DFT results

Calculations on Bi2O2Se (space group I4/mmm, tetragonal) with DFT-PBEsol yield a calculated min. direct gap of 1.441 eV. With SCAN, we obtain for Sc2In2AlN5 (space group C2/m) (+1.5% uniaxial strain along [010], other dimensions held) a calculated min. direct gap of 2.034 eV. As measured, Ba2BiNbO6 (double perovskite, R-3) has a smallest direct gap of 3.24 eV (film, UV-vis transmission and reflection). With DFT (LDA), we obtain for Ba2BiNbO6 (space group Fm-3m) a calculated min. direct gap of 2.040 eV. Calculations on InGaAl2PAs3 (space group Amm2, orthorhombic) with DFT-PBEsol yield a calculated min. direct gap of 0.483 eV. With GLLB-SC, we obtain for a sheet of Ga2TeSe a calculated min. direct gap of 2.169 eV. With DFT-HSE06, we obtain for In2BAlN4 (space group Pm) a calculated min. direct gap of 1.589 eV. Calculations on Li2GeMoO6 (space group R-3) (at 4 GPa) with optB88-vdW yield a calculated min. direct gap of 2.643 eV. Experiment gives BaTiO3 (Pm-3m) a band gap of 3.41 eV (thermal gap from high-temperature equilibrium conductivity (above 600 C), conductivity minimum vs PO2). Calculations on cubic BaTiO3 (space group Pm-3m, cubic) with HSE03 yield a calculated min. direct gap of 3.046 eV.